Computed values

crystal & symmetry & case & theory & remark & result & observed \\
\hline
Zr5RuCo4 & P4/mmm, tetragonal & (110)-oriented surface, thickness t = 9.0 Å & r2SCAN+rVV10 & - & E_vac − EF 4.1 eV & - \\
marcasite-type cobalt diselenide & - & (010)-oriented surface, thickness t = 14.3 Å & LDA & doubtful: it includes the strain energy of another functional's geometry & γ_surf 0.7 J/m^2 & - \\
Au5In2 & C2/c, monoclinic & (110)-oriented surface, thickness t = 9.6 Å & HISS & doubtful: the cells may differ in a second way, such as a distortion that only some of them made, so their differences needn't come from the stated change & E_vac − EF 4.7 eV & - \\
LiSrBi & Pnma & Na substituting for Sr, 1 in 8 & HSE06 & - & computed largest spacing between adjacent energy levels near the Fermi level 1.049 eV; computed gap between the highest occupied and lowest unoccupied levels 0.000 eV & - \\
VMoSb4 & Cm, monoclinic & rhenium atom occupying a molybdenum lattice site, on 1 of 6 sublattice sites & optB88-vdW & - & D(E) averaged from about 0.4 eV below to about 0.4 eV above EF 0.564 states/eV per atom & - \\
CuInSn & R-3m, rhombohedral & - & r2SCAN+SOC & - & D(E) averaged from about 0.2 eV below to about 0.2 eV above EF 0.350 states/eV per atom & - \\
HfRhP & P31m, trigonal & neutral hafnium on the rhodium site, 27-atom supercell, elemental reference states & LDA & doubtful: it includes the strain energy of another functional's geometry & formation energy E_f 0.9 eV & - \\
Zr4Al & I4/m, tetragonal & (110)-oriented surface, thickness t = 9.9 Å & HSE06 & doubtful: it includes the strain energy of another functional's geometry & γ_surf 2.1 J/m^2 & - \\
Ba2ScTaO6 & P4/mmm, tetragonal & neutral scandium on the tantalum site, supercell size: 40 atoms & r2SCAN+rVV10 & - & net spin magnetisation per cell 2 μB; highest spin moment of any atom 0.200 μB & - \\
Pt4SeS7 & Pm, monoclinic & - & HSE06+D3 & - & mean nearest-neighbour (NN) distance of sulfur for a coordination number of 3 2.373 Å; mean nearest-neighbour (NN) distance of selenium for a coordination number of 3 2.470 Å & - \\
YScInN3 & P4/nmm & (100) surface, 9.9 Å film & HISS & - & E_vac − E_VBM 4.4 eV & - \\
Y2PoTe & P4/mmm, tetragonal & - & rev-vdW-DF2 & - & cell volume per atom 30 Å³/atom & - \\
ZrNb3Al2C2 & P3m1, trigonal & (11-20)-oriented surface, thickness t = 4.7 Å & HSE06 & doubtful: it includes the strain energy of another functional's geometry & γ_surf 2.6 J/m^2 & - \\
silicon disulfide (SiS2) & - & two-dimensional structure & WC & - & computed largest spacing between adjacent energy levels near the Fermi level 1.346 eV; computed gap between the highest occupied and lowest unoccupied levels 1.346 eV & - \\
ZrW2MoN2 & P4mm, tetragonal & (110)-oriented surface, thickness t = 4.3 Å & PET-MAD-S 1.6 (machine-learned potential) & - & γ_surf 1.9 J/m^2 & - \\
LaIrAl3 & I4mm & (100) surface, 10.7 Å film & PBEsol & - & E_vac − EF 3.9 eV & - \\
Pb3ZrTi2O9 & Pm, monoclinic & - & TPSS & doubtful: it includes the strain energy of another functional's geometry & ΔEf -2.4 eV/atom & - \\
Ba2AuSb & - & slab cut parallel to the (110) plane, thickness ≈ 12 Å, indices referred to the ordered cell & PBEsol & - & computed smallest valence-to-conduction band gap at the same k-point 0.625 eV & - \\
dititanium nitride (Ti2N) & P-3m1, trigonal & neutral titanium vacancy defect, supercell size: 27 atoms & HSE06 & - & D(E) averaged from about 0.4 eV below to about 0.4 eV above EF 0.514 states/eV per atom & - \\
Pb4Sn3S6Se & Cm, monoclinic & gold atom occupying a lead lattice site (site 1 of 4), on 1 of 12 sublattice sites & HSE06 & - & computed largest spacing between adjacent energy levels near the Fermi level 0.564 eV; computed gap between the highest occupied and lowest unoccupied levels 0.000 eV & - \\
Pd5In2Ge & Pbam, orthorhombic & (100)-oriented surface, thickness t = 8.4 Å & rev-vdW-DF2 & - & D(E) averaged from about 0.2 eV below to about 0.2 eV above EF 0.387 states/eV per atom & - \\
CaTl3 & Pm-3m & (311) surface, 8.6 Å film & r2SCAN & doubtful & D(E) averaged from about 0.2 eV below to about 0.2 eV above EF 0.488 states/eV per atom & - \\
nickel monosilicide (NiSi) & Pmmn, orthorhombic & - & r2SCAN & - & lattice constant a 2.950 Å; b 3.282 Å; lattice parameter c 4.671 Å & a = 3.021 Å (synchrotron powder XRD, on the paper's own axes) \\
Ru2PtAl3 & - & slab cut parallel to the (101) plane, ~11 Å thick ({310} of the parent cubic lattice) & HSE06 & doubtful & E_vac − EF 3.9 eV & - \\